formula & space group & case & theory & remark & result & expt. \\
\hline
RuGe & #191 & - & HSE06 & - & mean density of states in a window of roughly ±0.2 eV centred on E$_F$ 0.743 states/eV per atom & - \\
Hf$_3$C$_2$N & #164 & - & PBEsol & - & mean density of states in a window of roughly ±0.2 eV centred on E$_F$ 0.160 states/eV per atom; G$_H$ 200.8 GPa; E$_{VRH}$ 478.5 GPa; elastic stiffness coefficient c$_{11}$ 524.2 GPa; elastic stiffness coefficient c$_{12}$ 123.6 GPa; elastic stiffness coefficient c$_{13}$ 131.8 GPa & - \\
Al$_3$MoZr$_4$ & #139 & - & LDA & - & mean density of states in a window of roughly ±0.2 eV centred on E$_F$ 0.591 states/eV per atom & - \\
Hf$_3$Se$_2$Te$_4$ & #164 & - & r²SCAN+D3(BJ) & - & mean density of states in a window of roughly ±0.2 eV centred on E$_F$ 0.213 states/eV per atom; G$_H$ 20.72 GPa; E$_{VRH}$ 49.89 GPa; elastic stiffness coefficient c$_{11}$ 87.65 GPa; elastic stiffness coefficient c$_{12}$ 14.76 GPa; elastic stiffness coefficient c$_{13}$ 9.11 GPa & - \\
TiZrCSe & #160 & - & rMS-RPBEl & - & mean density of states in a window of roughly ±0.2 eV centred on E$_F$ 0.180 states/eV per atom; average band velocity magnitude at E$_F$ 3.372 10⁵ m/s & - \\
Nb6PtAl & Pm-3 & - & LDA & - & mean density of states in a window of roughly ±0.2 eV centred on E$_F$ 1.452 states/eV per atom & - \\
Ga$_6$AuLa & #123 & - & r2SCAN & - & mean density of states in a window of roughly ±0.2 eV centred on E$_F$ 0.254 states/eV per atom & - \\
WHfN$_2$ & #187 & - & LDA & - & mean density of states in a window of roughly ±0.2 eV centred on E$_F$ 0.395 states/eV per atom; average band velocity magnitude at E$_F$ 6.064 10⁵ m/s & - \\
Al$_3$TaW$_2$ & #65 & - & OFR2 & - & mean density of states in a window of roughly ±0.2 eV centred on E$_F$ 0.497 states/eV per atom & - \\
Hf$_2$Ge & #140 & - & LDA & - & mean density of states in a window of roughly ±0.2 eV centred on E$_F$ 0.400 states/eV per atom & - \\
Ta2AlC & R3m & - & LDA & - & mean density of states in a window of roughly ±0.2 eV centred on E$_F$ 0.337 states/eV per atom; average band velocity magnitude at E$_F$ 5.613 10⁵ m/s & - \\
Ti2Ir & I4/mmm & - & HSE06 & - & mean density of states in a window of roughly ±0.2 eV centred on E$_F$ 0.315 states/eV per atom; average band velocity magnitude at E$_F$ 5.548 10⁵ m/s; G$_H$ 126.7 GPa; E$_{VRH}$ 315.5 GPa; elastic stiffness coefficient c$_{11}$ 396.9 GPa; elastic stiffness coefficient c$_{12}$ 109.5 GPa & - \\
ZrHf$_3$C$_2$N$_2$ & #99 & - & PBEsol & - & mean density of states in a window of roughly ±0.2 eV centred on E$_F$ 0.200 states/eV per atom & - \\
La2PtTe & R-3m & - & optB88-vdW & - & mean density of states in a window of roughly ±0.2 eV centred on E$_F$ 0.612 states/eV per atom; average band velocity magnitude at E$_F$ 2.889 10⁵ m/s & - \\
RhKF$_6$ & #148 & - & mBEEF & - & mean density of states in a window of roughly ±0.2 eV centred on E$_F$ 0.673 states/eV per atom; spin polarization ratio near the Fermi energy -100 %; maximum site-projected spin moment 1.218 μB & - \\
Pd$_2$Ba$_2$SiGe$_5$ & #38 & strained +3.6% in shear between [010] and [100] & PBEsol & - & mean density of states in a window of roughly ±0.2 eV centred on E$_F$ 0.352 states/eV per atom; shearing stress (τ) 1.138 GPa & - \\
AlPd$_2$Y & #194 & under 3 GPa & r2SCAN & - & mean density of states in a window of roughly ±0.2 eV centred on E$_F$ 0.538 states/eV per atom & - \\
ZnTi$_2$ & #189 & lattice fixed to that of Ti$_2$Al & r2SCAN & - & mean density of states in a window of roughly ±0.2 eV centred on E$_F$ 1.392 states/eV per atom; isotropically averaged Drude plasma energy 2.398 eV; bare in-plane plasma frequency ω$_p$,ab 2.417 eV; intraband plasma energy for polarisation parallel to the c axis 2.359 eV; direction-averaged ρλ 16.09 10⁻¹⁶ Ω m²; resistivity–mean free path product in the basal plane 16.85 10⁻¹⁶ Ω m² & - \\
CoIn & Pm-3m & on the lattice of RhIn & LDA & - & mean density of states in a window of roughly ±0.2 eV centred on E$_F$ 0.798 states/eV per atom; average band velocity magnitude at E$_F$ 3.259 10⁵ m/s; spin polarization ratio near the Fermi energy 22.65 %; maximum site-projected spin moment 0.403 μB & - \\
Hf2CSe & R-3m & - & rSCAN & - & mean density of states in a window of roughly ±0.2 eV centred on E$_F$ 0.286 states/eV per atom; average band velocity magnitude at E$_F$ 3.625 10⁵ m/s & - \\
Si$_7$C & #38 & - & GFN1-xTB (tight binding) & - & mean density of states in a window of roughly ±0.2 eV centred on E$_F$ 0.147 states/eV per atom & - \\
RhPt$_3$ & #221 & - & rSCAN & - & mean density of states in a window of roughly ±0.2 eV centred on E$_F$ 1.728 states/eV per atom; average band velocity magnitude at E$_F$ 3.533 10⁵ m/s & - \\
ZnAu$_2$CaSr & #44 & - & r²SCAN+rVV10 & - & mean density of states in a window of roughly ±0.2 eV centred on E$_F$ 0.425 states/eV per atom & - \\
SrMn2As2 & P-3m1 & - & MS0 & not the ground state; doubtful: it relaxed to a cell whose proportions differ from the given one's by over 8% & mean density of states in a window of roughly ±0.2 eV centred on E$_F$ 0.272 states/eV per atom; spin polarization ratio near the Fermi energy -52.89 %; maximum site-projected spin moment 4.401 μB & SrMn2As2 (trigonal CaAl2Si2-type, P-3m1): ordered moment = 3.6 μB (for Mn, neutron diffraction) \\